| Crystal | Symmetry | Method | Computed bandgap energy [eV] | observed |
|---|---|---|---|---|
| Cs2InF5 | Cmmm | DFT-r2SCAN | 5.8 | - |
| Tl₂PbBi₂O₆ (thallium lead bismuth oxide) | P3̄ | DFT-HSE06 | 2.2 | - |
| CaZn4Al2Ge2 | P4/mmm | DFT-r2SCAN | 0.0 | - |
| Cs₂RbYF₆ (cesium rubidium yttrium fluoride) | Fm3̄m | DFT-HSE06 | 8.3 | - |
| Li₃NaB₄O₈ | P1 | DFT-r2SCAN | 5.6 | - |
| SnO (tin oxide) | P2₁/c | DFT-HSE06 | 1.9 | SnO (P4/nmm): band gap 0.7 eV (indirect, optical absorption) |
| SrSbSe₂F | P2₁/c | r2SCAN+rVV10 | 1.0 | - |
| Pb₂ZrTiO₆ (lead zirconium titanium oxide) | R3 | G0W0 with spin-orbit coupling | 3.9 | - |
| defect chalcopyrite CdGa2Se4 | I-4 | GW (G0W0 from r2SCAN) | 2.8 | band gap 2.43 eV |
| Li-Cu-Ga compound LiCuGa₂ | Fm3̄m | DFT-r2SCAN | 0.0 | - |
| Cu5SnSb3 | Imm2 | r2SCAN+rVV10 | 0.0 | - |
| yellow-phase SnRbI₃ | Pnma | r2SCAN+rVV10 | 2.2 | - |